{"compound": "Sc3AlGaN5", "space_group": "Imm2", "method": "DFT-PBEsol", "remark": "without LO-TO splitting", "maximum zone-center phonon frequency (no LO-TO splitting) [cm-1]": 702}
{"compound": "Mg2HgSe2Te", "space_group": "Cmc21, orthorhombic", "method": "PET-MAD-S 1.6 (machine-learned potential)", "remark": "without LO-TO splitting", "maximum zone-center phonon frequency (no LO-TO splitting) [cm-1]": 289}
{"compound": "Sc2SbSe", "space_group": "R-3m", "method": "DFT-HSE06", "remark": "without LO-TO splitting", "maximum zone-center phonon frequency (no LO-TO splitting) [cm-1]": 237}
{"compound": "Y2Pt2O5", "space_group": "P42/m, tetragonal", "method": "DFT-PBEsol", "remark": "without LO-TO splitting", "maximum zone-center phonon frequency (no LO-TO splitting) [cm-1]": 635}
{"compound": "ScPS2Se2", "space_group": "P1", "method": "DFT-PBEsol", "remark": "without LO-TO splitting", "maximum zone-center phonon frequency (no LO-TO splitting) [cm-1]": 554}
{"compound": "FePdNi", "space_group": "I4mm, tetragonal", "method": "DFT-PBEsol", "remark": "without LO-TO splitting", "maximum zone-center phonon frequency (no LO-TO splitting) [cm-1]": 280}
{"compound": "Sr2Zn3Ga4Sn", "space_group": "P-4m2, tetragonal", "method": "PET-MAD-S 1.6 (machine-learned potential)", "remark": "without LO-TO splitting", "maximum zone-center phonon frequency (no LO-TO splitting) [cm-1]": 211}
{"compound": "C2H6Br5SeTa", "space_group": "Cmc21, orthorhombic", "system": "at 4 gigapascals", "method": "r²SCAN+D3(BJ)", "remark": "without LO-TO splitting", "maximum zone-center phonon frequency (no LO-TO splitting) [cm-1]": 3207}
{"compound": "Co3AgAl4", "space_group": "Im-3m", "method": "EAM (force field)", "remark": "without LO-TO splitting", "maximum zone-center phonon frequency (no LO-TO splitting) [cm-1]": 326}
{"compound": "LiVPt2", "space_group": "P4/mmm, tetragonal", "method": "DFT-PBEsol", "remark": "without LO-TO splitting", "maximum zone-center phonon frequency (no LO-TO splitting) [cm-1]": 468}
{"compound": "CFN", "space_group": "I4mm, tetragonal", "method": "rVV10", "remark": "without LO-TO splitting", "maximum zone-center phonon frequency (no LO-TO splitting) [cm-1]": 2271}
{"compound": "ordered TaGa0.75Al0.25", "space_group": "Pmm2, orthorhombic", "method": "DFT-HSE06", "remark": "without LO-TO splitting", "maximum zone-center phonon frequency (no LO-TO splitting) [cm-1]": 434}
{"compound": "UAu4Al", "space_group": "F-43m, cubic", "method": "MACE-MPA-0 (machine-learned potential)", "remark": "without LO-TO splitting", "maximum zone-center phonon frequency (no LO-TO splitting) [cm-1]": 205}
{"compound": "Hf5Fe4Ge", "space_group": "P4/mmm, tetragonal", "method": "MACE-MPA-0 (machine-learned potential)", "remark": "without LO-TO splitting", "maximum zone-center phonon frequency (no LO-TO splitting) [cm-1]": 233}
{"compound": "Ti2PtNi", "space_group": "P21/m", "method": "PET-OMat-S (machine-learned potential)", "remark": "without LO-TO splitting", "maximum zone-center phonon frequency (no LO-TO splitting) [cm-1]": 310}
{"compound": "LiNiGa6", "space_group": "P4/mmm", "method": "DFT-HSE06", "remark": "without LO-TO splitting", "maximum zone-center phonon frequency (no LO-TO splitting) [cm-1]": 247}
{"compound": "Ta3SnO8", "space_group": "P2, monoclinic", "method": "PET-OMat-S (machine-learned potential)", "remark": "without LO-TO splitting", "maximum zone-center phonon frequency (no LO-TO splitting) [cm-1]": 711}
{"compound": "rhombohedral S", "space_group": "R-3", "system": "at 1 GPa", "method": "rev-vdW-DF2", "remark": "without LO-TO splitting", "maximum zone-center phonon frequency (no LO-TO splitting) [cm-1]": 436, "experiment": "S (R-3) at ambient pressure: highest zone-centre phonon 471 cm⁻¹ (183 K, Raman)"}
{"compound": "WAs", "space_group": "I41md", "method": "DFT-r2SCAN", "remark": "without LO-TO splitting", "maximum zone-center phonon frequency (no LO-TO splitting) [cm-1]": 282}
{"compound": "Sr3ZnO4", "space_group": "Pm-3m, cubic", "method": "MACE-MPA-0 (machine-learned potential)", "remark": "without LO-TO splitting", "maximum zone-center phonon frequency (no LO-TO splitting) [cm-1]": 338}
{"compound": "NbIr2Co", "space_group": "P4/mmm, tetragonal", "method": "DFT-HSE06", "remark": "without LO-TO splitting", "maximum zone-center phonon frequency (no LO-TO splitting) [cm-1]": 240}
{"compound": "ordered Cd0.8Zn0.2Se0.2Te0.8", "space_group": "Cm, monoclinic", "method": "DFT-r2SCAN", "remark": "without LO-TO splitting", "maximum zone-center phonon frequency (no LO-TO splitting) [cm-1]": 197}
{"compound": "Tl3AsSe3", "space_group": "R3m, rhombohedral", "system": "uniaxially strained by +2.25% along [1-100], zero transverse strain", "method": "DFT-PBEsol", "remark": "without LO-TO splitting", "maximum zone-center phonon frequency (no LO-TO splitting) [cm-1]": 233}
{"compound": "C6H22Br4N2Sn", "space_group": "P-1, triclinic", "method": "r²SCAN+D3(BJ)", "remark": "without LO-TO splitting", "maximum zone-center phonon frequency (no LO-TO splitting) [cm-1]": 3187}